According to vdW-DF3-opt1, strontium hafnate [R-3c, #167] has a mean atomic volume of 14 Å3/atom. According to SG4, AgIr₃Sr₂ [R-3m, #166] has a mean atomic volume of 19 Å3/atom. At the optB88-vdW level, RbCsTe₂ [Pmc2₁, #26] shows a mean atomic volume of 42 Å3/atom. According to LDA, NiCo₃ [Pm-3m, #221] (pressurized to 4.5 GPa) has a mean atomic volume of 10 Å3/atom. According to PBEsol, SnAgCa₂ [P4/mmm, #123] has a mean atomic volume of 26 Å3/atom. At the PBEsol level, GaIn₂Cd₃P₃Se₃ [Cm, #8] (under biaxial strain of +0.8% in the (010) plane) shows a mean atomic volume of 26 Å3/atom. According to r²SCAN, AuPt [P6₃/mmc, #194] has a mean atomic volume of 16 Å3/atom. According to r²SCAN, CuYTe₂ [P-3m1, #164] has a mean atomic volume of 26 Å3/atom. At the Tersoff (force field) level, alpha-beryllium oxide shows a mean atomic volume of 7 Å3/atom. Experimentally, BeO (P63mc) has a volume of 6.90 Å³/atom (diffraction). According to AM05, SnPbS₃ [C2/m, #12] has a mean atomic volume of 25 Å3/atom. At the r²SCAN level, strontium carbonate [C2/m, #12] shows a mean atomic volume of 13 Å3/atom. Experiment gives SrCO3 (Pnma) a volume of 12.95 Å³/atom (diffraction). At the HSE06 level, LaAlSe2 [P21] shows a mean atomic volume of 25 Å3/atom. According to r²SCAN+D3(BJ)-ATM, Al₆P₃SbAs₂ [Cm, #8] has a mean atomic volume of 22 Å3/atom. According to LDA, Zn₂Mg₂S₃Se [P3m1, #156] (uniaxial strain ∥ [11-20]: +2%) has a mean atomic volume of 21 Å3/atom. At the MS2 level, GaRhRuGe [F-43m, #216] shows a mean atomic volume of 14 Å3/atom. At the HSE06 level, VRbSe₂ [I-4m2, #119] shows a mean atomic volume of 29 Å3/atom.